DFT results

- LaLuO3 in P3m1, +1.5% uniaxial strain along [11-20]: PBEsol strain energy 0.203 meV per atom, σ_uniaxial (tensile > 0) 0.440 GPa
- C5 Si4 Sn1 in R3m, no. 160, at 3 GPa: PET-MAD-S 1.6 (machine-learned potential) (remark: without LO-TO splitting) top zone-centre optical mode 943 cm^-1
- Ga1 In3 Te4 in P3m1, no. 156: PBE+D3(BJ) average volume per atom 34.0 Å^3/atom
- Al1 N4 Sc3 in P4/mmm, no. 123, -2.4% uniaxial strain along [110]: PET-OMAD-S+D3(BJ) (machine-learned potential) strain energy 8.373 meV per atom, σ_uniaxial (tensile > 0) -11.39 GPa
- vacancy-ordered double perovskite Cs2PtCl6, +1% uniaxial strain along [111], other dimensions held: PBEsol (remark: without LO-TO splitting) top zone-centre optical mode 333 cm^-1; vs lab value: unstrained Cs2PtCl6 (Fm-3m): highest zone-centre phonon = 335 cm⁻¹ (powder, Raman)
- Fe2PdAs in I-4: PBE lattice constant a 9.840 Å, c-axis lattice parameter 4.571 Å
- ZrRuC in P-62m: PBE lattice constant a 6.317 Å, c-axis lattice parameter 3.303 Å, crystallographic density D_x 8.918 g/cm3, mean nearest-neighbour distance 2.381 Å
- Cd1 S1 in P6_3/mmc, no. 194, at 3 GPa: GW (G0W0@PBE) theoretical energy band gap 1.35 eV; vs lab value: Cd1 S1 (wurtzite, P63mc) at ambient pressure: band gap = 2.42 eV (at Γ)
- Ge1 O8 Si2 Sn1 in Cmmm, no. 65: PBEsol hole conductivity effective mass (directional harmonic mean) 1.339 mₑ
- Co2 F6 K1 Rb1 in Fm-3m, no. 225: PBEsol density of states within about 0.2 eV of the Fermi energy 1.534 states/eV per atom, highest spin moment of any atom 2.533 μB
- ScAlN2 in P3m1, at 5 GPa: PBEsol Hill shear modulus 55.46 GPa, aggregate Young's modulus Y (VRH) 150.3 GPa, C11 290.5 GPa, C12 152.8 GPa, C13 157.3 GPa
- CdZnO2 in P-4m2, on the lattice of MgZnO2: PBEsol mean nearest-neighbour distance 1.929 Å, Cd-site bond length averaged over the 4 nearest neighbours 2.078 Å
- NbN in Fm-3m: PW91 (remark: doubtful) mean Fermi speed 7.772 10⁵ m/s
- Pd2 Si4 Ta1 Ti1 in Pm, no. 6, at 5 GPa: r2SCAN average volume per atom 14.6 Å^3/atom
- Ag1 F3 Hg2 in P-3m1, no. 164: PBEsol ΔE_f -0.89 eV per atom
- marcasite RuP2: SevenNet-l3i5 (machine-learned potential) average volume per atom 14.7 Å^3/atom; vs lab value: volume = 14.42 Å³/atom (diffraction)